[MS-PBEl] Pb2Cd3SnSe6 (space group P3m1): E_onset (α = 10 μm⁻¹) = 1.259 eV, R at 589 nm = 49.59 %, refractive index at a wavelength of 589 nm = 4.865, Im(ñ) at 589 nm = 2.051, refractive index at a wavelength of 193 nm = 1.083, Im(ñ) at 193 nm = 1.441
[DFT (PBEsol)] MgK2SiTeSe3 (space group Cm), on the lattice of MgTl2SiTeSe3: E_onset (α = 10 μm⁻¹) = 3.074 eV, R at 589 nm = 21.64 %, refractive index at a wavelength of 589 nm = 2.739, Im(ñ) at 589 nm = 0.000, refractive index at a wavelength of 193 nm = 2.036, Im(ñ) at 193 nm = 2.121
[DFT (LDA)] bismuth selenobromide (BiSeBr) (space group P3m1): E_onset (α = 10 μm⁻¹) = 2.101 eV, R at 589 nm = 37.39 %, refractive index at a wavelength of 589 nm = 4.090, Im(ñ) at 589 nm = 0.471, refractive index at a wavelength of 193 nm = 0.707, Im(ñ) at 193 nm = 1.384
[DFT (r2SCAN)] BaLaBiZrO6 (space group R3): E_onset (α = 10 μm⁻¹) = 4.235 eV, R at 589 nm = 14.51 %, refractive index at a wavelength of 589 nm = 2.231, Im(ñ) at 589 nm = 0.000, refractive index at a wavelength of 193 nm = 2.382, Im(ñ) at 193 nm = 1.596
[DFT (PBEsol)] InSnO3 (space group P-31m), -2.4% biaxial strain in the (0001) plane, other dimensions held: E_onset (α = 10 μm⁻¹) = 2.925 eV, R at 589 nm = 16.34 %, refractive index at a wavelength of 589 nm = 2.333, Im(ñ) at 589 nm = 0.217, refractive index at a wavelength of 193 nm = 1.805, Im(ñ) at 193 nm = 0.782
[DFT (r2SCAN)] ordered YSc0.5Al0.5N2 (space group I-4m2): E_onset (α = 10 μm⁻¹) = 1.923 eV, R at 589 nm = 27.03 %, refractive index at a wavelength of 589 nm = 3.058, Im(ñ) at 589 nm = 0.542, refractive index at a wavelength of 193 nm = 2.367, Im(ñ) at 193 nm = 1.381
[B3LYP] HfS3Se3Zr2 (space group R3): E_onset (α = 10 μm⁻¹) = 2.611 eV, R at 589 nm = 29.45 %, refractive index at a wavelength of 589 nm = 3.373, Im(ñ) at 589 nm = 0.000, refractive index at a wavelength of 193 nm = 2.540, Im(ñ) at 193 nm = 1.750
[Hartree-Fock] CuIn2NaSe4 (space group Fmm2): E_onset (α = 10 μm⁻¹) = 7.570 eV, R at 589 nm = 9.640 %, refractive index at a wavelength of 589 nm = 1.901, Im(ñ) at 589 nm = 0.000, refractive index at a wavelength of 193 nm = 2.184, Im(ñ) at 193 nm = 0.000
[DFT (r2SCAN)] CoH6Rb3 (space group Fm-3m), at a pressure of 3 GPa: E_onset (α = 10 μm⁻¹) = 4.549 eV, R at 589 nm = 10.64 %, refractive index at a wavelength of 589 nm = 1.968, Im(ñ) at 589 nm = 0.000, refractive index at a wavelength of 193 nm = 1.261, Im(ñ) at 193 nm = 0.794
[B1WC] LuNO2Zr (space group Imma): E_onset (α = 10 μm⁻¹) = 3.444 eV, R at 589 nm = 19.43 %, refractive index at a wavelength of 589 nm = 2.573, Im(ñ) at 589 nm = 0.085, refractive index at a wavelength of 193 nm = 2.254, Im(ñ) at 193 nm = 0.984
[r²SCAN-L] ordered Hf0.5Zr0.5SiC2 (space group P3m1): E_onset (α = 10 μm⁻¹) = 1.111 eV, R at 589 nm = 26.97 %, refractive index at a wavelength of 589 nm = 3.035, Im(ñ) at 589 nm = 0.584, refractive index at a wavelength of 193 nm = 2.374, Im(ñ) at 193 nm = 2.444
[HSEsol] nitrogen (N) (space group Pa-3): E_onset (α = 10 μm⁻¹) = 10.33 eV, R at 589 nm = 2.439 %, refractive index at a wavelength of 589 nm = 1.370, Im(ñ) at 589 nm = 0.000, refractive index at a wavelength of 193 nm = 1.451, Im(ñ) at 193 nm = 0.000 [experiment: N2 (Pa-3): refractive index 1.22 (film, at 632.8 nm, 20 K)]
[rVV10] carbon disulfide (CS2) (space group Cmce), -2.4% (001) biaxial strain, out-of-plane dimension fixed: E_onset (α = 10 μm⁻¹) = 2.810 eV, R at 589 nm = 23.07 %, refractive index at a wavelength of 589 nm = 2.849, Im(ñ) at 589 nm = 0.000, refractive index at a wavelength of 193 nm = 1.767, Im(ñ) at 193 nm = 0.269
[MS0] CdSnMg2O4 (space group Pmm2): E_onset (α = 10 μm⁻¹) = 1.570 eV, R at 589 nm = 20.01 %, refractive index at a wavelength of 589 nm = 2.353, Im(ñ) at 589 nm = 0.725, refractive index at a wavelength of 193 nm = 1.767, Im(ñ) at 193 nm = 0.956
[hybrid DFT (HSE06)] Cu2ZnGeSe4 (space group Pmn21), on the lattice of Cu2ZnSiSe4: E_onset (α = 10 μm⁻¹) = 2.211 eV, R at 589 nm = 27.55 %, refractive index at a wavelength of 589 nm = 3.148, Im(ñ) at 589 nm = 0.417, refractive index at a wavelength of 193 nm = 2.545, Im(ñ) at 193 nm = 1.591
[B1WC] AuCs5O2Se (space group P4/mmm), keeping the Cs5AuO2Te lattice: E_onset (α = 10 μm⁻¹) = 3.505 eV, R at 589 nm = 9.669 %, refractive index at a wavelength of 589 nm = 1.903, Im(ñ) at 589 nm = 0.000, refractive index at a wavelength of 193 nm = 1.587, Im(ñ) at 193 nm = 0.769
[DFT (PBEsol)] CuHg2AlTe4 (space group Pmn21), -2% uniaxial strain along [100]: E_onset (α = 10 μm⁻¹) = 1.686 eV, R at 589 nm = 40.82 %, refractive index at a wavelength of 589 nm = 4.012, Im(ñ) at 589 nm = 1.414, refractive index at a wavelength of 193 nm = 1.330, Im(ñ) at 193 nm = 2.112
[DFT (r2SCAN)] Ba2Lu2O5 (space group C2/m): E_onset (α = 10 μm⁻¹) = 4.708 eV, R at 589 nm = 11.51 %, refractive index at a wavelength of 589 nm = 2.027, Im(ñ) at 589 nm = 0.000, refractive index at a wavelength of 193 nm = 2.470, Im(ñ) at 193 nm = 0.848
[rev-vdW-DF2] C2H3AuClN (space group P21/m): E_onset (α = 10 μm⁻¹) = 3.623 eV, R at 589 nm = 12.39 %, refractive index at a wavelength of 589 nm = 2.087, Im(ñ) at 589 nm = 0.000, refractive index at a wavelength of 193 nm = 1.732, Im(ñ) at 193 nm = 0.549
[r²SCAN-L] Li2LaYS4 (space group I-4m2): E_onset (α = 10 μm⁻¹) = 3.081 eV, R at 589 nm = 20.34 %, refractive index at a wavelength of 589 nm = 2.643, Im(ñ) at 589 nm = 0.000, refractive index at a wavelength of 193 nm = 2.462, Im(ñ) at 193 nm = 1.510
[DFT (r2SCAN)] magnesium orthosilicate (Mg2SiO4) (space group P-3m1), uniaxial strain ε = -1.5% along [1-100]: E_onset (α = 10 μm⁻¹) = 6.899 eV, R at 589 nm = 5.969 %, refractive index at a wavelength of 589 nm = 1.647, Im(ñ) at 589 nm = 0.000, refractive index at a wavelength of 193 nm = 1.887, Im(ñ) at 193 nm = 0.076 [experiment: unstrained Mg2SiO4 (forsterite): refractive index 1.67 (at 589 nm, single value for birefringent crystal)]
[DFT (PBEsol)] AgGaO8SSe (space group C2/m), C2/m site ordering, fraction of unlike pairs = 0%: E_onset (α = 10 μm⁻¹) = 4.045 eV, R at 589 nm = 12.01 %, refractive index at a wavelength of 589 nm = 2.055, Im(ñ) at 589 nm = 0.092, refractive index at a wavelength of 193 nm = 2.008, Im(ñ) at 193 nm = 0.475
[r²SCAN+D3(BJ)] selenium (Se) (space group P-1), at a pressure of 1 GPa: E_onset (α = 10 μm⁻¹) = 1.850 eV, R at 589 nm = 34.64 %, refractive index at a wavelength of 589 nm = 3.644, Im(ñ) at 589 nm = 0.857, refractive index at a wavelength of 193 nm = 1.728, Im(ñ) at 193 nm = 1.178 [experiment: Se (amorphous) at ambient pressure: refractive index 2.45 (at about 1-5 um)]
[mBEEF] cobalt phosphosulfide (CoPS) (space group Pca21): E_onset (α = 10 μm⁻¹) = 2.203 eV, R at 589 nm = 45.29 %, refractive index at a wavelength of 589 nm = 5.104, Im(ñ) at 589 nm = 0.251, refractive index at a wavelength of 193 nm = 1.996, Im(ñ) at 193 nm = 2.127
[DFT (r2SCAN)] CoCu2I4 (space group Fmm2), +2.25% (001) biaxial strain, out-of-plane dimension fixed: E_onset (α = 10 μm⁻¹) = 1.288 eV, R at 589 nm = 14.24 %, refractive index at a wavelength of 589 nm = 2.012, Im(ñ) at 589 nm = 0.559, refractive index at a wavelength of 193 nm = 2.551, Im(ñ) at 193 nm = 1.071
[DFT (PBEsol)] Hf2N2Se (space group P-3m1): E_onset (α = 10 μm⁻¹) = 2.582 eV, R at 589 nm = 31.23 %, refractive index at a wavelength of 589 nm = 3.534, Im(ñ) at 589 nm = 0.032, refractive index at a wavelength of 193 nm = 2.248, Im(ñ) at 193 nm = 2.108
[SCAN+rVV10] O12PbSnSr8 (space group R-3): E_onset (α = 10 μm⁻¹) = 3.452 eV, R at 589 nm = 12.02 %, refractive index at a wavelength of 589 nm = 2.061, Im(ñ) at 589 nm = 0.000, refractive index at a wavelength of 193 nm = 2.029, Im(ñ) at 193 nm = 0.952
[DFT (LDA)] antimony oxybromide (SbOBr) (space group P4/nmm): E_onset (α = 10 μm⁻¹) = 2.921 eV, R at 589 nm = 27.03 %, refractive index at a wavelength of 589 nm = 3.166, Im(ñ) at 589 nm = 0.001, refractive index at a wavelength of 193 nm = 1.220, Im(ñ) at 193 nm = 1.816
[DD-r²SCANH] AlClS (space group R3m), uniaxial strain ε = -0.8% along [11-20]: E_onset (α = 10 μm⁻¹) = 7.496 eV, R at 589 nm = 9.080 %, refractive index at a wavelength of 589 nm = 1.863, Im(ñ) at 589 nm = 0.000, refractive index at a wavelength of 193 nm = 2.265, Im(ñ) at 193 nm = 0.002
[DFT (LDA)] xenon (Xe) (space group Fm-3m): E_onset (α = 10 μm⁻¹) = 6.766 eV, R at 589 nm = 7.714 %, refractive index at a wavelength of 589 nm = 1.769, Im(ñ) at 589 nm = 0.000, refractive index at a wavelength of 193 nm = 2.275, Im(ñ) at 193 nm = 0.113 [experiment: Xe (solid, Fm-3m): refractive index 1.49 (at 488 nm, 60 K)]
[sX-LDA] AlB2N3 (space group P63mc): E_onset (α = 10 μm⁻¹) = 6.708 eV, R at 589 nm = 12.68 %, refractive index at a wavelength of 589 nm = 2.106, Im(ñ) at 589 nm = 0.000, refractive index at a wavelength of 193 nm = 2.617, Im(ñ) at 193 nm = 0.010
[DFT (PBEsol)] HfO8SiSn2 (space group Pmmn): E_onset (α = 10 μm⁻¹) = 4.230 eV, R at 589 nm = 13.70 %, refractive index at a wavelength of 589 nm = 2.176, Im(ñ) at 589 nm = 0.002, refractive index at a wavelength of 193 nm = 2.423, Im(ñ) at 193 nm = 0.916